| Compound | Symmetry | System | Method | Remark | Result | lab value |
|---|---|---|---|---|---|---|
| 2H-SiC | - | -0.75% isotropic strain within the (0001) plane | PBEsol | - | volume 10.2 Å3/atom | unstrained SiC (P63mc): volume = 10.34 Å³/atom (diffraction) |
| ordered AlP0.125As0.875 | No. 6 | - | PET-OMAD-S (machine-learned potential) | - | ΔEf -0.45 eV per atom | - |
| β-AlNi | - | uniaxially strained by +1.2% along [001] | EAM (force field) | - | volume 11.4 Å3/atom | unstrained AlNi (Pm-3m): volume = 11.96 Å³/atom (diffraction) |
| TlLuTe2 | No. 140 | - | AM05 | - | electron effective mass m* 0.26 mₑ | - |
| beta-tridymite SiO2 | P63/mmc | -2.4% biaxial strain in the (0001) plane | non-SCC DFTB (tight binding) | - | E(ε) − E(0) 17.52 meV/atom; ⟨σ∥⟩ (tension positive) -7.291 GPa | - |
| WNbLiO6 | No. 146 | - | PBEsol | - | calculated lowest direct bandgap 2.808 eV | - |
| HfWTe8 | P422 | -0.75% biaxial strain in the (001) plane | MACE-MPA-0 (machine-learned potential) | - | volume 29.7 Å3/atom | - |
| w-BN | No. 186 | uniaxially strained by +3% along [0001] | PBEsol | - | average transverse strain -0.152 % | - |
| rock-salt SrSe | Fm-3m | +1.2% uniaxial strain along [001] | SevenNet-0 (machine-learned potential) | - | E(ε) − E(0) 1.009 meV/atom; uniaxial stress (tension positive) 0.846 GPa | - |
| BaPbHfZrO6 | Pmmm | - | WC | - | calculated electronic band gap 3.39 eV | - |
| CuInOTe | No. 25 | at 1 GPa | PET-OMAD-S (machine-learned potential) | - | volume 20.0 Å3/atom | - |
| ordered Mg0.75Cd0.25O | No. 221 | +1% isotropic strain within the (001) plane | r2SCAN | - | E(ε) − E(0) 1.658 meV/atom; ⟨σ∥⟩ (tension positive) 2.772 GPa | - |
| ZrCaO2I2 | No. 99 | - | PBE+D3(BJ) | - | calculated electronic band gap 1.02 eV | - |
| CuMgPCl | No. 160 | - | PBE+D3(BJ) | - | ΔEf -0.67 eV per atom | - |
| Zr2Ba2Ge3O12 | No. 148 | - | PET-OMat-S (machine-learned potential) | - | arithmetic mean of the Voigt and Reuss shear moduli 43.15 GPa; E_VRH 114.0 GPa; elastic modulus C11 218.6 GPa; elastic modulus C12 126.9 GPa; elastic modulus C13 57.69 GPa; elastic modulus C33 116.7 GPa | - |
| Al2GaPt2 | No. 156 | - | PET-OMat-S (machine-learned potential) | - | ΔEf -0.86 eV per atom | - |
| PbCsFBr2 | No. 123 | uniaxially strained by -0.75% along [110] | WC | - | calculated lowest direct bandgap 1.486 eV | - |
| Zr3N2O3 | No. 63 | uniaxially strained by -1% along [001] | PBEsol | - | longest Zr–neighbour distance in the first coordination sphere 2.290 Å; average transverse strain 0.242 % | - |
| Mn3RbF12 | No. 87 | - | PBE+U | - | net magnetic moment μ 0.62 μ_B/atom | - |
| GaB2Sb2P | No. 38 | - | r2SCAN+rVV10 | - | volume 19.3 Å3/atom | - |
| Ge2SbGaTe5 | No. 156 | - | LDA | - | ΔEf -0.12 eV per atom | - |
| PdFe | No. 187 | - | PBE+D2 | - | net magnetic moment μ 1.57 μ_B/atom | PdFe (alloy, Fm-3m): saturation moment per atom = 1.685 μB (magnetic induction) |
| Ni3GeSi2 | No. 11 | +2% isotropic strain within the (001) plane | PBEsol | - | D(E) averaged from about 0.4 eV below to about 0.4 eV above EF 0.309 states/eV per atom; E(ε) − E(0) 6.784 meV/atom; ⟨σ∥⟩ (tension positive) 4.244 GPa | - |
| ordered GaP0.6As0.4 | No. 160 | - | GW (G₀W₀@PBE) | - | calculated lowest direct bandgap 1.684 eV | GaP0.6As0.4 (alloy, F-43m): smallest direct gap = 2.16 eV (polycrystal, 1e+17 carriers per cm³, 300 K, electroreflectance) |
| Pt2Si3 | No. 194 | - | PBE | - | volume 16.3 Å3/atom | - |
| alpha-quartz GeO2 | No. 152 | +1.2% isotropic strain within the (0001) plane | LDA | - | E(ε) − E(0) 0.580 meV/atom; ⟨σ∥⟩ (tension positive) 0.838 GPa | - |
| alpha-SnSe | Pnma | +1% uniaxial strain along [100] | rev-vdW-DF2 | - | longest Se–neighbour distance in the first coordination sphere 2.841 Å; average transverse strain -0.162 % | - |
| Ge4SSe2Te | No. 6 | uniaxially strained by +0.5% along [010] | LDA | - | hole conductivity effective mass (directional harmonic mean) 0.534 mₑ | - |
| K3B2Nb3O12 | No. 157 | biaxially strained by +2.4% in the (0001) plane, cell otherwise fixed | PBEsol | doubtful | hole conductivity effective mass (directional harmonic mean) 2.047 mₑ; E(ε) − E(0) 17.55 meV/atom | - |
| NbMnO4 | No. 13 | - | r2SCAN | not the ground state | ρ 5.384 g cm⁻³; mean nearest-neighbour distance 1.919 Å; lattice parameter a 4.654 Å; b-axis lattice constant 5.671 Å; lattice parameter c 4.952 Å; β (conventional cell) 91.23 deg | NbMnO4 (rutile, P42/mnm): density = 5.02 g/cm³ (293 K, pycnometry) |
| InLiB2C2 | No. 164 | - | PET-OMat-S (machine-learned potential) | - | ΔEf 0.01 eV per atom | - |
| ordered Ge0.5Si2.5N4 | No. 6 | -0.8% isotropic strain within the (001) plane | PBE | - | lattice parameter a 7.660 Å; b-axis lattice constant 2.932 Å; lattice parameter c 7.759 Å; ρ 3.558 g cm⁻³; mean nearest-neighbour distance 1.745 Å; minimum first-shell distance around N 1.724 Å | - |